Simulation summary

| formula | symmetry | case | experimental value | theory | result |
|---|---|---|---|---|---|
| Th2Zn | I4/mcm | - | a = 7.62, c = 5.64 Å (C16) | r²SCAN | density 10.89 g cm⁻³; mean nearest-neighbour (NN) spacing 3.049 Å; cell parameter a 7.656 Å; c-axis lattice parameter 5.509 Å; mean distance d$_{avg}$ of the 10 nearest atoms from the Zn site 3.108 Å |
| NiHfF6 | Fm-3m | - | - | PBE | density 4.498 g cm⁻³; mean nearest-neighbour (NN) spacing 2.005 Å; cell parameter a 8.034 Å; mean distance d$_{avg}$ of the 6 nearest atoms from the Hf site 2.004 Å |
| Sr3Cd | Fm-3m | - | - | PBE | density 3.728 g cm⁻³; mean nearest-neighbour (NN) spacing 3.787 Å; cell parameter a 8.745 Å; mean distance d$_{avg}$ of the 8 nearest atoms from the Cd site 3.787 Å |
| Re₂SSe₃ | P-3m1 | - | - | PBE+D3(BJ) | density 9.715 g cm⁻³; mean nearest-neighbour (NN) spacing 2.484 Å; cell parameter a 3.154 Å; c-axis lattice parameter 25.45 Å; mean distance d$_{avg}$ of the 6 nearest atoms from the Re site 2.503 Å |
| hexagonal TlGaS$_2$ | #187 | - | TlGaS2 (C2/c): density 5.72 g/cm³ (single crystal, 293 K) | r2SCAN+D3(BJ) | density 5.749 g cm⁻³; mean nearest-neighbour (NN) spacing 2.467 Å; cell parameter a 3.757 Å; c-axis lattice parameter 15.98 Å; mean distance d$_{avg}$ of the 4 nearest atoms from the Tl site 2.618 Å |
| Ga2PSb | P3m1 | - | - | PBE | density 4.802 g cm⁻³; mean nearest-neighbour (NN) spacing 2.470 Å; cell parameter a 4.131 Å; c-axis lattice parameter 6.836 Å; mean distance d$_{avg}$ of the 4 nearest atoms from the Ga site 2.545 Å |
| monoclinic GeSn$_2$S$_3$Se$_3$ | #8 | - | - | r2SCAN+rVV10 | density 5.035 g cm⁻³; mean nearest-neighbour (NN) spacing 2.548 Å; cell parameter a 19.07 Å; unit-cell parameter b 3.668 Å; c-axis lattice parameter 6.063 Å; cell angle beta (conventional cell) 90.30 deg |
| Ag2CaH2Cl2 | P4/mmm | - | - | r2SCAN+D3(BJ) | density 3.793 g cm⁻³; mean nearest-neighbour (NN) spacing 2.324 Å; cell parameter a 4.057 Å; c-axis lattice parameter 8.744 Å; mean distance d$_{avg}$ of the 8 nearest atoms from the Ag site 2.771 Å |
| inverse perovskite Ca$_3$PbO | - | - | a = 4.85 Å (single crystal, 295 K, single-crystal X-ray diffraction) | PBEsol | density 5.161 g cm⁻³; mean nearest-neighbour (NN) spacing 2.598 Å; cell parameter a 4.799 Å; mean distance d$_{avg}$ of the 2 nearest atoms from the Ca site 2.399 Å |
| trigonal Sn$_2$VSe$_3$Te$_3$ | #156 | - | - | PBE+D3(BJ) | density 6.557 g cm⁻³; mean nearest-neighbour (NN) spacing 2.739 Å; cell parameter a 3.829 Å; c-axis lattice parameter 18.11 Å; mean distance d$_{avg}$ of the 6 nearest atoms from the Sn site 2.841 Å |
| trigonal ordered GeS$_{1.5}$Se$_{0.5}$ | #156 | - | - | PBE+D3(BJ) | density 4.441 g cm⁻³; mean nearest-neighbour (NN) spacing 2.446 Å; cell parameter a 3.455 Å; c-axis lattice parameter 11.59 Å; mean distance d$_{avg}$ of the 6 nearest atoms from the Ge site 2.455 Å |
| rhombohedral Y$_2$O$_3$ | #148 | at 2 GPa | Y2O3 (cubic, Ia-3) at ambient pressure: density 5.03 g/cm³ (theoretical density) | PBEsol | density 5.032 g cm⁻³; mean nearest-neighbour (NN) spacing 2.206 Å; d$_{min}$(Y–any atom) 2.194 Å |